Formula; Space group; Case; Theory; Remark; Result; measured
In4GaAs3Sb2; Imm2; -; DFT (r2SCAN); -; "unit-cell parameter a 3.974 Å; b-axis length 5.839 Å; unit-cell edge length c 20.98 Å; theoretical density 6.805 g/cc; nearest-neighbor distance averaged over all atoms 2.793 Å; distance from arsenic to the closest atom in its first coordination shell 2.635 Å"; -
I4 K1 Sb1; C2/m; -; HSE06+D3; -; theoretical energy band gap 2.06 eV; -
Sc4Ag4Te7Se; R3m; on the lattice of Sc4In4Te7Se; DFT-LDA; -; theoretical energy band gap 0.28 eV; -
C6H4F8N2O6; P-1; at 2 GPa; DFT-LDA; doubtful; hole eff. mass (directional harmonic avg.) 5.981 m_0; -
C6H13ClN2; Cmc21; at 1 GPa; MACE-MPA-0+D3(BJ) (machine-learned potential); -; lowest optical phonon frequency at Γ (imaginary shown as negative) -138.3 1/cm; -
ordered Ta₀.₅Nb₀.₅As; Imm2; (001) in-plane biaxial strain of -2.4%; vdW-DF2; -; lowest optical phonon frequency at Γ (imaginary shown as negative) 118.2 1/cm; -
As1 Bi1 Se2 Te1; R-3m; -; PET-OMat-S+D3(BJ) (machine-learned potential); -; formation enthalpy -0.16 eV/atom; -
Ga5 Hf1 Mo1 Ni1; Pmm2; -; DFT (r2SCAN); -; density of states N(E) averaged over approximately EF ± 0.2 eV 0.488 states/eV per atom; -
Fe1 In2 Rh4 Zn1; P4/mmm; -; DFT-LDA; -; "density of states N(E) averaged over approximately EF ± 0.2 eV 0.340 states/eV per atom; DOS spin polarization near EF -44.85 %; maximum site-projected spin moment 3.251 Bohr magnetons"; -
Al2 Ir3 Ta1; P6₃/mmc; -; SOGGA11; -; density of states N(E) averaged over approximately EF ± 0.4 eV 0.417 states/eV per atom; -
LiLa2RuO6; C2/m; -2.4% biaxial strain in the (001) plane; hybrid DFT (HSE06); -; average volume per atom 11.7 Å³ per atom; unstrained LiLa2RuO6 (P21/c): volume 12.20 Å³/atom (diffraction)
C2 Cu1 Ge1 Mo4; P-6m2; -; MACE-MPA-0 (machine-learned potential); -; "shear modulus (VRH average) 68.70 GPa; VRH Young's modulus 180.4 GPa; elastic stiffness c11 272.8 GPa; elastic stiffness c12 116.1 GPa; elastic stiffness c13 127.9 GPa; elastic stiffness c33 183.5 GPa"; -
C3 Mo1 N1 Ti3; R3m; (10-10) in-plane biaxial strain of -0.75%; PET-MAD-S 1.6 (machine-learned potential); -; "energy relative to the unstrained structure 1.834 meV atom⁻¹; avg. in-plane stress (+ = tension) -3.859 GPa"; -
anti-ReO3 Cu₃N; -; shear strain of +3.6% between the [001] and [110] directions; DFT (r2SCAN); -; "energy relative to the unstrained structure 1.112 meV atom⁻¹; shear stress component 0.730 GPa"; -
Se1 V1; P6₃/mmc; (10-10) in-plane biaxial strain of +2.4%; MACE-MPA-0 (machine-learned potential); not the ground state; "energy relative to the unstrained structure 3.048 meV atom⁻¹; avg. in-plane stress (+ = tension) 1.247 GPa"; -
wurtzite-stannite Ag₂HgSnSe₄; -; [001] axis strained by +2%, remaining dimensions unchanged; DFT (PBEsol); -; "energy relative to the unstrained structure 2.834 meV atom⁻¹; uniaxial stress (tension positive) 1.683 GPa"; -